Simulation summary

Compound  Symmetry  System  Theory  Remark  Result  experimental value
Pd  -  -  DFT (r2SCAN)  -  mean density of states in a window of roughly ±0.2 eV centred on EF 2.076 states/eV per atom; average Fermi velocity 2.880 10⁵ m/s; GH 41.32 GPa; isotropic Young's modulus in the Voigt–Reuss–Hill (VRH) scheme 115.4 GPa; elastic tensor component C11 216.8 GPa; elastic tensor component C12 170.9 GPa  shear modulus = 50 GPa, Young's modulus = 117 GPa (fcc), C11 = 222.13 GPa (single crystal, 293 K, ultrasonic), C12 = 176.1 GPa (0 K, adiabatic)
Cs2LiAsI6  P4/mmm, No. 123  -  DFT (r2SCAN)  -  mean density of states in a window of roughly ±0.2 eV centred on EF 0.348 states/eV per atom  -
IrPdSi2  Pmn21  -  DFT (PBEsol)  -  mean density of states in a window of roughly ±0.2 eV centred on EF 0.182 states/eV per atom  -
Al3Ge2  P4/mbm  -  optB88-vdW  doubtful  mean density of states in a window of roughly ±0.2 eV centred on EF 0.431 states/eV per atom  -
Co3Ni4Cu3  P3m1, No. 156  (0001) in-plane biaxial strain of -1%  DFT (r2SCAN)  -  mean density of states in a window of roughly ±0.2 eV centred on EF 0.719 states/eV per atom; spin polarization P close to the Fermi level -58.45 %; largest local magnetic moment (spin contribution) 1.999 μB  -
ordered Ta0.5Nb0.5P  Pmm2, No. 25  -  PW91  -  mean density of states in a window of roughly ±0.2 eV centred on EF 0.192 states/eV per atom  -
TiS2  P-3m1, No. 164  (0001) plane strained biaxially by +3%, remaining dimensions unchanged  DFT (PBE)  doubtful  mean density of states in a window of roughly ±0.2 eV centred on EF 0.136 states/eV per atom  -
PtGe2  P6/mmm  -  DFT (PBE)  -  mean density of states in a window of roughly ±0.2 eV centred on EF 0.732 states/eV per atom; average Fermi velocity 5.655 10⁵ m/s; relative energy E_rel (reference: Pnnm structure) 582.4 meV per atom  -
Ta2W2MoN5  C2  at 8 GPa  DFT (PBE)  -  mean density of states in a window of roughly ±0.2 eV centred on EF 0.399 states/eV per atom  -
Pt3IrAl4  R3, No. 146  uniaxial strain ε = +1% along [0001]  revPBE  -  mean density of states in a window of roughly ±0.2 eV centred on EF 0.459 states/eV per atom  -
MnP  P63/mmc  -  optB88-vdW  not the ground state  mean density of states in a window of roughly ±0.2 eV centred on EF 0.873 states/eV per atom; average Fermi velocity 3.159 10⁵ m/s; spin polarization P close to the Fermi level -22.94 %; largest local magnetic moment (spin contribution) 1.906 μB  MnP (Pnma): ordered moment = 1.3 μB (for Mn)
RuCo2Si6  P-3m1  +1% biaxial strain in the (11-20) plane  DFT (PBEsol)  -  mean density of states in a window of roughly ±0.2 eV centred on EF 0.359 states/eV per atom; average of the two in-plane principal stresses (tension taken as positive) 2.689 GPa  -